DFT results

Within rev-vdW-DF2, NbW<sub>3</sub>S<sub>7</sub>Se in P3m1 (uniaxial strain ∥ [11-20]: +1.6%) is found to have a volume of 18.8 Å³ per atom. InGaNAs in P3m1 was studied in PBE+D3, where its volume equals 19.5 Å³ per atom. Within MEAM (force field), B2 TiCo in Pm-3m (-2.25% uniaxial strain along [111]) is found to have a volume of 12.3 Å³ per atom. MnMoGe2 in P21 (-1% biaxial strain in the (001) plane) was studied in MACE-MPA-0 (machine-learned potential), where its volume equals 14.7 Å³ per atom. Within PBE, PtFeCo<sub>3</sub>Ni<sub>3</sub> in P4mm (-0.5% isotropic strain within the (001) plane) is found to have a volume of 11.6 Å³ per atom. Within PET-OMat-S (machine-learned potential), MnFeP2 in Pmn21 is found to have a volume of 11.4 Å³ per atom. ZrSi<sub>5</sub>Ge<sub>5</sub>C in Cm was studied in revPBE, where its volume equals 21.0 Å³ per atom. Within MACE-MPA-0+D3(BJ) (machine-learned potential), LaScO<sub>3</sub> (lanthanum scandate) in I4/mcm is found to have a volume of 13.1 Å³ per atom. In experiments on LaScO3 (Pnma), the volume is 13.31 Å³/atom (diffraction).